Computed values

compound	symmetry	system	method	remark	calculated VBM–CBM gap [eV]	measured
W3MoS8	Pmm2	-	PBE+D3(BJ)	-	0.79	Mo0.25W0.75S2 (alloy, P63/mmc): optical gap 1.9 eV (1 layer, reflectance contrast at room temperature)
Rb2Ni3S4	Fmmm	under uniaxial strain of -2.25% in the [010] direction, other dimensions fixed	DFT-PBEsol	-	0.65	-
WMoGe2Si2	C2/m	(010) plane strained biaxially by +1.5%	DFT-PBEsol	-	0.00	-
KBaI3	P4/mbm	-	HSE06@PBE	-	4.16	-
TaNbP2	Cm	-	WC	-	0.00	-
B2 CoGa	Pm-3m	+0.8% uniaxial deformation along [111]	DFT-PBEsol	-	0.00	-
InGaAlN3	P3m1	under uniaxial strain of +3.6% in the [0001] direction, other dimensions fixed	DFT-PBEsol	-	0.25	-
Ag2InSn	P4/mmm	-	WC	-	0.00	-
CrMoO6	-	free-standing 2D crystal, +1% equibiaxial in-plane strain	DFT-HSE06	-	2.51	-
Li2IrO3 (lithium iridate)	C2/m	+2% uniaxial deformation along [001]	HSE06@PBE	doubtful: the step to a band edge, which was taken from another method's bands, may not hold here	1.66	-
Sr2ZrSnO6	I4/m	-	PW91	-	4.22	-
Sn3Ge2SiN8	Pm	-	PBE0@PBE	-	3.04	-
SnSiGe2	P-4m2	-1% uniaxial deformation along [100]	DFT-HSE06	doubtful: the step to a band edge, which was taken from another method's bands, may not hold here	0.60	-
monoclinic indium monoselenide	C2/m	-	DFT (LDA)	-	0.42	InSe (rhombohedral, R3m): band gap 1.32 eV (indirect)
InGa2AlO6	R3	-	DFT-PBE	-	2.73	-
MgZn2O3	Imm2	sheared by +3.6% between the [001] and [100] axes	HSE06@PBE	-	3.10	MgZn2O3 (alloy, P63mc): band gap 3.99 eV (film, optical transmission)
Cr2O3 (chromia)	R-3c	-	LAK	-	2.84	band gap 3.4 eV
ZrHf2O6	C222	lattice fixed to that of GeHf2O6	HSE06@PBE	-	6.01	-
GeS (germanium monosulfide)	-	free-standing 2D crystal, +1.6% in-plane uniaxial strain perpendicular to the shortest lattice vector	DFT-PBEsol	-	1.21	-
TaNbO5	P21/m	under uniaxial strain of -3.6% in the [010] direction, other dimensions fixed	HSE06@PBE	-	4.25	-
Ba3CaMg2B3O9F3	R3	-	PBE+D3	-	3.97	-
Mn2Ge2Se3Te	Pm	-1.6% uniaxial deformation along [100]	rev-vdW-DF2	-	0.00	-
Cu3Au-type TaIr3	-	(001) plane strained biaxially by +1.5%	vdW-DF-C09	-	0.00	-
SbGaSe2Te	-	free-standing 2D crystal	DFT-PBE	-	0.00	-
Cu2SSe	P3m1	(100) plane strained biaxially by -3%	rSCAN	-	0.00	-
Y3NiAlS7	P63	spins alternating (0001) planes	DFT-HSE06	-	2.71	-
Zr2S3Se	P3m1	under an applied pressure of 1 GPa	DFT-PBE	-	0.39	-
cubic perovskite rubidium calcium chloride	-	-	DFT-HSE06	-	6.56	-
Ni3Sn4	C2/m	+1.5% biaxial strain in the (001) plane	DFT-PBEsol	-	0.00	unstrained Ni3Sn4 (C2/m): band gap 0 eV (metallic, no gap)
CdZn2O3	Cm	-1% uniaxial deformation along [010]	HSE06@PBE	-	1.73	-
BaSrHfTiO6	F-43m	-	DFT-HSE06	-	3.84	-
ZrPtS2Se2	Pm	lattice fixed to that of TiPtS2Se2	GW (G0W0@PBE)	-	0.55	-